{"formula": "ordered In0.75Ga0.25P", "sg": "#38", "case": "under biaxial strain of -1.5% in the (001) plane", "xc": "HSE06@PBE", "theoretical bandgap energy [eV]": 1.36, "experimental value": "In0.75Ga0.25P (P63mc): band gap = 1.6 eV (nanostructure, 10 K, photoluminescence assigned to band-to-band emission)"}
{"formula": "RuNbO4 (ruthenium niobium oxide)", "sg": "#65", "case": "+2.4% [010] uniaxial strain, lateral dimensions fixed", "xc": "PBEsol", "theoretical bandgap energy [eV]": 0.00}
{"formula": "ScInGaN3 (scandium indium gallium nitride)", "sg": "#164", "case": "in the unit cell of ScInAlN3", "xc": "HSE06", "theoretical bandgap energy [eV]": 2.09}
{"formula": "GaAl5P3Sb3", "sg": "#8", "case": "ε_[010] = +1%, uniaxial", "xc": "PBE+D3(BJ)", "theoretical bandgap energy [eV]": 0.00}
{"formula": "ZrSnS4", "sg": "P2/m", "case": "at 2 GPa", "xc": "LDA", "theoretical bandgap energy [eV]": 0.00}
{"formula": "AgTaO3 (silver tantalate)", "sg": "#221", "xc": "PW91", "theoretical bandgap energy [eV]": 1.74}
{"formula": "Rb2PtCl4", "sg": "P4/mmm", "xc": "HSE06@PBE", "theoretical bandgap energy [eV]": 3.52}
{"formula": "ordered In0.5Ga0.5S0.5Se0.5", "case": "nanosheet, under an in-plane biaxial strain of -0.5%", "xc": "r²SCAN", "theoretical bandgap energy [eV]": 1.79}
{"formula": "Ga3Al3AsP5", "sg": "P1", "xc": "RPBE", "theoretical bandgap energy [eV]": 1.64}
{"formula": "1T-TaS2", "sg": "P-3m1", "case": "-1% uniaxial strain along [1-100]", "xc": "LDA", "theoretical bandgap energy [eV]": 0.00}
{"formula": "B20 RuGe", "sg": "P213", "case": "at 1.5 GPa", "xc": "PBE0@PBE", "remark": "doubtful: the step to a band edge, which was taken from another method's bands, may not hold here", "theoretical bandgap energy [eV]": 0.77, "experimental value": "RuGe (B20 cubic, P213) at ambient pressure: band gap = 0.15 eV (ceramic, electrical resistivity)"}
{"formula": "ordered Mg0.5Cd0.5Se", "sg": "#31", "xc": "HSE06@PBE", "theoretical bandgap energy [eV]": 2.27}